{"compound": "InGa3P3Sb", "space_group": "P3m1, No. 156", "system": "-0.8% biaxial strain in the (11-20) plane", "method": "DFT-r2SCAN", "lattice constant a [Å]": 4.028, "unit cell dimension c [Å]": 13.26, "crystallographic density Dx [g/cm^3]": 4.768, "avg. NN distance rNN [Å]": 2.416, "distance from gallium to the closest atom in its first coordination shell [Å]": 2.334, "distance from gallium to the furthest atom in its first coordination sphere [Å]": 2.639}
{"compound": "Mg2Cd2BeTe5", "space_group": "R3m, No. 160", "method": "DFT-HSE06", "calculated minimum vertical band gap [eV]": 2.285}
{"compound": "ordered InAs0.4Sb0.6", "space_group": "Imm2, No. 44", "method": "PET-OMat-S (machine-learned potential)", "average volume per atom [Å3/atom]": 33.7}
{"compound": "YTi5Al4", "space_group": "P4/mmm, No. 123", "method": "PET-OMat-S (machine-learned potential)", "lowest zone-center optical phonon frequency (negative if imaginary) [1/cm]": 65.99}
{"compound": "TlMgScI2Br4", "space_group": "C2, No. 5", "method": "DFT-PBEsol", "transverse sound velocity vt of the polycrystalline aggregate [km s⁻¹]": 1.203, "Debye temperature from elastic wave velocities [K]": 123.8}
{"compound": "LaWN3", "space_group": "Pmc21", "method": "mTASK", "electron band mass [m_0]": 0.34}
{"compound": "CaCo2Si2", "space_group": "I4/mmm, No. 139", "method": "DFT-r2SCAN", "average volume per atom [Å3/atom]": 14.8}
{"compound": "Au3Li", "space_group": "P4/mmm, No. 123", "measured": "Au3Li (Pm-3m): volume 15.68 Å³/atom (diffraction)", "method": "r2SCAN+SOC", "average volume per atom [Å3/atom]": 16.3}
{"compound": "Zr6PtAg", "space_group": "Pm-3, No. 200", "method": "DFT-HSE06", "calculated band gap Eg [eV]": 0.00}
{"compound": "YCuIn3", "space_group": "I4mm, No. 107", "method": "DFT-PBEsol", "bulk modulus B [GPa]": 75}
{"compound": "Li9NS3", "space_group": "Pm-3m, No. 221", "method": "DFT-HSE06", "calculated band gap Eg [eV]": 3.51}
{"compound": "Sc3Ru2Al", "space_group": "P4/mmm, No. 123", "method": "rev-vdW-DF2", "D(E) averaged from about 0.2 eV below to about 0.2 eV above EF [states/eV per atom]": 0.521}